Computed values

crystal & symmetry & system & expt. & theory & remark & result \\
\hline
rhombohedral ordered In1.5Ga0.5O3 & #146 & - & - & PET-MAD-S 1.6+D3(BJ) (machine-learned potential) & - & Ga2O3–In2O3 mixing energy (R-3c endmembers as reference) 18.82 meV/atom \\
MgZnTe2 & P3m1 & (11-20) surface, 6.7 Å film & - & PBE0@PBE & - & calculated E_g^dir 3.758 eV \\
rhombohedral InGaAl2O6 & #146 & neutral O vacancy (V_O) (3-fold site), 40-atom cell, from the pure elements & - & PBEsol & - & ΔE_f 5.66 eV \\
rhombohedral ZnSiN2 & #166 & neutral Si vacancy (V_Si), 28-atom cell & - & PBEsol & - & average outward breathing displacement of the defect's nearest neighbours 0.228 angstrom; max. displacement of host atoms 0.228 angstrom \\
CuPt-ordered In0.5Al0.5P & - & neutral antisite P on the In sublattice (P_In), 28-atom cell & - & PBEsol0 & - & calculated energy separation between the highest filled and lowest empty states 1.644 eV \\
monoclinic TiBr3Cl & #3 & - & - & PET-MAD-S 1.6+D3(BJ) (machine-learned potential) & - & TiCl4–TiBr4 mixing energy (P2/c endmembers as reference) -2.280 meV/atom \\
Al & - & (111)-oriented surface, 9.2 Å film & - & WC & - & DOS within ~0.2 eV of E_F 0.454 states/eV per atom \\
monoclinic ZrS2 & #14 & (010)-oriented surface, 12.7 Å film & ZrS2 (P-3m1): ionisation energy = 6.9 eV (single crystal, (001) face, photoemission threshold) & PBE & - & ionization potential (IP) 4.12 eV \\
Zr & - & (10-10) film, about 11 Å thick & - & LDA & - & DOS within ~0.2 eV of E_F 1.420 states/eV per atom \\
HfZrSeSTe2 & - & ultrathin sheet & - & PBEsol & - & electron work function 5.03 eV \\
HfTi2SnO8 & Imm2 & - & - & r2SCAN & - & hole eff. mass (directional harmonic avg.) 1.889 mₑ; HfTi3O8–HfSn3O8 mixing energy (Immm endmembers as reference) 16.02 meV/atom \\
AlCu2InO4 & P-3m1 & neutral Cu vacancy, 32-atom cell, from the pure elements & - & PBE & - & ΔE_f 1.00 eV \\
GeSSe & P3m1 & neutral S vacancy (site 2 of 2), 24-atom cell & - & HSEsol & doubtful: the moment doesn't fit the electron count, so bands are partly filled on this k-mesh & calculated energy separation between the highest filled and lowest empty states 0.000 eV; total spin magnetic moment of the cell 0.992 Bohr magnetons; largest single-site spin moment (m_max) 0.106 Bohr magnetons \\
R8 Si & #148 & - & Si (Fd-3m): volume = 20.02 Å³/atom (diffraction) & r2SCAN & - & average volume per atom 18.1 Å³ per atom \\
molysite (FeCl3) & #148 & ultrathin sheet, 1 layer & - & r2SCAN+rVV10 & not the ground state & EA 6.55 eV \\
ZrO2 & Pca21 & (100) surface, 13.3 Å film & bulk ZrO2 (phase not stated): band gap = 5.8 eV (indirect) & HSE06@PBE & - & calculated band-gap energy 5.50 eV \\
tetragonal Ti2AuCu & #99 & - & - & PBEsol & - & formation enthalpy -0.33 eV/atom \\
delta′-NbN & - & (10-10)-oriented surface, 5.2 Å film & - & PBE & - & DOS within ~0.2 eV of E_F 0.779 states/eV per atom \\
cubic MgCdGa4O8 & #216 & - & - & PBEsol & - & low-frequency dielectric constant 10.8 \\
monoclinic Mg2GeSiN4 & #7 & neutral antisite Ge on the Mg sublattice (Ge_Mg) (site 2 of 2), 32-atom cell, from the pure elements & - & PBEsol & doubtful: it includes the strain energy of another functional's geometry & ΔE_f 3.89 eV \\
monoclinic W2MoCrN4 & #8 & (010)-oriented surface, 7.1 Å film & - & r2SCAN & doubtful & electron work function 4.50 eV \\
monoclinic CoAuAs2S2 & #4 & - & - & PBE & - & average volume per atom 17.3 Å³ per atom \\
triclinic Ge5C & #2 & - & - & PBE & - & DOS within ~0.4 eV of E_F 0.105 states/eV per atom \\
rhombohedral GaAlO3 & #161 & (11-20)-oriented surface, 9.8 Å film & - & HSE06@PBE & - & EA 4.43 eV \\